DFT results

Si6CSn2Ge3 (space group C2) by HISS => mean atomic volume 20 Å³ per atom
Ba3In2O6 (space group I4/mmm), +1% biaxial strain in the (110) plane by PBEsol => mean atomic volume 17 Å³ per atom [observed: unstrained Ba3In2O6 (I4/mmm): volume = 17.33 Å³/atom (diffraction)]
CdCu (space group P-6m2) by PET-OMAD-S (machine-learned potential) => mean atomic volume 16 Å³ per atom
ordered AlP0.4As0.6 (space group I-4m2), -1% biaxial strain in the (110) plane by GFN1-xTB (tight binding) => mean atomic volume 21 Å³ per atom
PtRhB2 (space group I-4m2), at 3 GPa by PET-MAD-S 1.6 (machine-learned potential) => mean atomic volume 13 Å³ per atom
CsIrTe2 (space group R-3m), +1.5% uniaxial strain along [0001] by r2SCAN+D3(BJ)-ATM => mean atomic volume 31 Å³ per atom
CaBiS3 (space group C2/m) by PBEsol => mean atomic volume 26 Å³ per atom
YRhAu2 (space group I4/mmm) by HSE06 => mean atomic volume 18 Å³ per atom
fluorite-type SrCl2 (space group Fm-3m), +2.4% biaxial strain in the (111) plane by r²SCAN => mean atomic volume 29 Å³ per atom [observed: unstrained SrCl2 (Fm-3m): volume = 28.23 Å³/atom (diffraction)]
ordered Mg0.6Zn0.4O (space group I4/mmm) by PBEsol => mean atomic volume 10 Å³ per atom
Cd3SnS3Te (space group R3m) by r²SCAN => mean atomic volume 28 Å³ per atom
AuCN (space group R3m) by HSE06+D3 => mean atomic volume 21 Å³ per atom